Calculated properties

| crystal | space group | system | method | volume [Å^3/atom] | experimental value |
|---|---|---|---|---|---|
| CoAg2Cu | P2/m | - | GGA-PBEsol | 13.9 | - |
| CuInPCl | No. 24 | (001) in-plane biaxial strain of +1% | GGA-PBEsol | 22.8 | - |
| TiWCN | No. 8 | - | SCAN | 10.0 | - |
| Sr₂BN₂I | No. 166 | - | BLYP | 24.8 | Sr2BN2I (P21/m): volume = 23.97 Å³/atom (diffraction) |
| Zr₂TiMoN₄ | No. 119 | (001) in-plane biaxial strain of +1% | GGA-PBEsol | 10.9 | - |
| YSc₂N₃ | No. 164 | - | r²SCAN | 12.5 | - |
| TaNb3N4 | Pmm2 | - | GGA-PBEsol | 10.6 | - |
| GaAlAsSb | No. 160 | - | SevenNet-l3i5 (machine-learned potential) | 26.4 | - |